First-principles data

PET-MAD-S 1.6 (machine-learned potential) predicts that CaZnSi₃ (I4mm) (remark: without LO-TO splitting) has an ω_max(Γ) of 384 cm⁻¹.
r2SCAN meta-GGA gives Ti₂GaN (R3̄m) (at 10 GPa) (remark: without LO-TO splitting) an ω_max(Γ) of 637 cm⁻¹.
DFT (PBEsol) predicts that TiTaCr₄ (F4̄3m) (+2% biaxial strain in the (110) plane, other dimensions held) (remark: without LO-TO splitting) has an ω_max(Γ) of 397 cm⁻¹.
DFT (PBEsol) predicts that alpha-calcium fluoride (+3.38% shear strain between [001] and [110]) (remark: without LO-TO splitting) has an ω_max(Γ) of 322 cm⁻¹. In experiments on unstrained CaF2 (fluorite, Fm-3m), the highest zone-centre phonon is 323 cm⁻¹ (single crystal, 300 K, Raman spectroscopy).
BEEF-vdW predicts that MgSiPAs (I2₁2₁2₁) (remark: without LO-TO splitting) has an ω_max(Γ) of 444 cm⁻¹.
DFT (PBEsol) gives Sr4ZnIn (P4/mmm) (+2.4% uniaxial strain along [001], other dimensions held) (remark: without LO-TO splitting) an ω_max(Γ) of 109 cm⁻¹.
r2SCAN meta-GGA predicts that La₂W₄SiGe₃C₂ (I4mm) (+0.8% uniaxial strain along [110]) (remark: without LO-TO splitting) has an ω_max(Γ) of 733 cm⁻¹.
HSE06 hybrid DFT gives KTlPb2Br6 (R3) (on the lattice of KTlSn2Br6) (remark: without LO-TO splitting) an ω_max(Γ) of 142 cm⁻¹.